RPBE gives the (100) surface of C54 TiGe2 (Fddd) (6.3 Å film) an E_vac − EF of 3.9 eV.
r2SCAN meta-GGA gives CoNi2Si6 (001) (Immm, #71) (17.1 Å film) an E_vac − EF of 4.8 eV.
DFT (PBEsol) gives RuNi (110) (P4/mmm, #123) (16.5 Å film) an E_vac − EF of 5.0 eV.
MEAM (force field) predicts that MnFe3 (010) (Cmmm, #65) (3.9 Å film) has a γ_surf of 2.1 J m⁻².
PET-OMat-S (machine-learned potential) predicts that Cs4Br3Cl (Im-3m, #229) has a B0 of 13 GPa.
r2SCAN meta-GGA gives SiO2 (P6_222, #180) an a of 5.062 Å, a c of 5.544 Å, a density of 2.433 g/cm³, an avg. NN distance rNN of 1.609 Å and a mean nearest-neighbour (NN) distance of silicon for a coordination number of 4 of 1.609 Å. In experiments on SiO2 (P6222), a = 4.999, c = 5.457 Å (β-quartz (high temperature), high-temperature phase) and the density is 2.53 g/cm³ (β-quartz, high-temperature form).
DFT (PBEsol) predicts that Ga5SbP6 (P1, #1) has an average volume per atom of 21 Å³/atom.
DFT (PBEsol) gives ZrTiN2 (Pmmn, #59) a DOS near EF (about ±0.2 eV) of 0.379 states/eV per atom.
DFT (PBE) predicts that a neutral Zn vacancy (VZn) (site 4 of 4) in Zn4S3Se (P3m1, #156) (32-atom cell, from the pure elements) has a defect formation enthalpy ΔHf of 3.9 eV.
PBE+D3(BJ) predicts that substitutional Al on the Si site (AlSi) (site 2 of 3) in SnGe2Si3N8 (Pm, #6) (1 in 9) (remark: doubtful: it includes the strain energy of another functional's geometry) has an energy of substitution of 0.6 eV.
DFT (PBEsol) predicts that substitutional Cd on the Al site (CdAl) (site 1 of 2) in InGaAl2P4 (R3m, #160) (1 in 8) (remark: doubtful) has a net spin magnetisation per cell of 0.293 μ_B and a largest single-site spin moment (m_max) of 0.025 μ_B.
MACE-MPA-0 (machine-learned potential) predicts that a neutral As vacancy (VAs) in SrCo2As2 (I4/mmm, #139) (25-atom cell, from the pure elements) has a defect formation enthalpy ΔHf of 2.9 eV.
DFT (PBE) gives trigonal Te (P3_121, #152) a computed direct band gap of 0.171 eV. Measurements on it find a band gap of 0.33 eV.
DFT (PBE) gives ferroelectric orthorhombic HfO2 (100) (5.2 Å film) (remark: doubtful: it includes the strain energy of another functional's geometry) a γ_surf of 1.3 J m⁻².
revPBE predicts that a neutral Sc vacancy (site 1 of 2) in ScInN2 (P-3m1) (36-atom cell) (remark: doubtful) has a net spin magnetisation per cell of 1 μ_B.
r2SCAN meta-GGA predicts that Sb substituting for Si (12-fold site) in C49 TiSi2 (Cmcm) (5% Sb) has a DOS near EF (about ±0.4 eV) of 0.320 states/eV per atom.
PET-OMat-S (machine-learned potential) gives Hg5S2Se2Te (Imm2, #44) a B0 of 42 GPa.
HSE06 hybrid DFT predicts that ScAlN2 (P4/mmm, #123) has a computed energy gap of 1.8 eV.
DFT (PBEsol) predicts that a (001) film of RuPt4 (about 14 Å thick ({110} on the underlying cubic axes)) has a DOS near EF (about ±0.2 eV) of 1.126 states/eV per atom.
WC predicts that the (100) surface of γ-TiCu (P4/nmm) (4.6 Å film) has a density of states at the Fermi level of 0.911 states/eV per atom.
DFT-LDA gives substitutional Ga on the Ge site (GaGe) (site 2 of 2) in ScGe2SbTe5 (P3m1, #156) (1 in 8) (remark: doubtful: it includes the strain energy of another functional's geometry) an energy of substitution of -0.1 eV.
HSE06 hybrid DFT gives β-CsCl (110) (14.6 Å film) a CBM depth below vacuum of 1.0 eV.
DFT (PBEsol) predicts that MgCdSeS (Cm, #8) has a harmonic average of the effective mass of holes over crystal directions of 0.427 m_e, a G_VRH of 15.75 GPa, a VRH-averaged elastic modulus E of 43.04 GPa, a highest phonon frequency at q = 0 for the cell used in the calculation of 319.4 cm⁻¹, an energy relative to the composition-weighted average of MgCdS2 and MgCdSe2 in their P3m1 forms of 6.271 meV/atom and a Poisson's ratio from the Hill-averaged bulk and shear moduli of 0.366.
r2SCAN meta-GGA gives LaHg2 (P6/mmm, #191) (under -3% of biaxial strain in the (0001) plane) a DOS near EF (about ±0.4 eV) of 0.736 states/eV per atom.
DFT (PBEsol) gives TiSiO4 (I4_1md, #109) (remark: doubtful: the cell and its end members may not have kept one structure) an energy relative to the composition-weighted average of TiO2 and SiO2 in their P42/mnm forms of 77.40 meV/atom.
DFT-LDA predicts that a sheet of InSe (R3m, #160) (1 layer) has a VBM depth below vacuum of 6.2 eV.
DFT (PBE) gives PbCdTe2 (100) (Pmn2_1, #31) (6.8 Å film) a computed energy gap of 0.0 eV.
RPBE gives InY2AlN4 (11-20) (P3m1, #156) (7.2 Å film) a VBM depth below vacuum of 3.4 eV.
DFT (PBE) predicts that a neutral Cu vacancy in CaCu2O3 (Pmmn) (24-atom cell, from the pure elements) has a defect formation enthalpy ΔHf of 1.1 eV.
PBE+D3(BJ) predicts that BiSbI6 (R-3) has an average volume per atom of 41 Å³/atom.
r2SCAN+D3(BJ) predicts that sinoite (Si2N2O) has a computed energy gap of 5.7 eV.
rVV10 gives a neutral Sb vacancy (VSb) (site 1 of 4) in Sb6SSe4Te4 (Cm, #8) (30-atom cell, from the pure elements) a defect formation enthalpy ΔHf of 1.6 eV.